Q: What does rVV10 give for Ge2SSeTe2 (space group Pm)?
A: The density of states within about 0.2 eV of the Fermi level is 0.092 states/eV per atom, the shear modulus (Hill average) is 14.71 GPa, the Young's modulus (Hill average) is 35.90 GPa and the Poisson's ratio (Hill average) is 0.220.

Task: estimate the r2SCAN result for Ga$_3$Fe$_4$ (space group I4/mmm).
Answer: lowest optical phonon at the zone centre (negative if imaginary) 104.2 cm⁻¹

Task: estimate the OFR2 result for Mo$_3$TiS$_4$Te$_4$ (space group P3m1) (+1% uniaxial strain along [11-20], other dimensions held).
Answer: theoretical band gap 0.0 eV

Q: What does LDA give for Pd$_2$SrRaO$_6$ (space group P3m1)?
A: The hole mass (harmonic mean over directions) is 2.859 m_e.

Task: estimate the r2SCAN result for HfNbW2C4 (space group Pmm2).
Answer: density 12.94 g/cm³, mean distance to the nearest neighbour 2.198 Å, lattice constant a 3.142 Å, lattice constant b 4.457 Å, lattice constant c 6.297 Å and mean distance from the W site to its 6 nearest neighbours 2.204 Å

Q: What does r2SCAN give for Hf2GaC (space group R-3m)?
A: The resistivity from phonons at 300 K (in the basal plane) is 13.60 μΩ cm, the resistivity from phonons at 300 K (along c) is 44.69 μΩ cm, the electron-phonon coupling constant λ is 0.317 and the electrons' mean free path at 300 K is 9.988 nm.

Task: estimate the HSE03 result for chalcopyrite SnMgP$_2$.
Answer: theoretical band gap 1.9 eV

Q: What does r2SCAN give for zinc-blende InSb (space group F-43m) (+3.6% uniaxial strain along [110], other dimensions held) (remark: without LO-TO splitting)?
A: The top optical phonon is 169 cm-1.
In experiments on unstrained InSb (zinc blende, F-43m), the highest zone-centre phonon is 180 cm⁻¹ (Raman spectroscopy).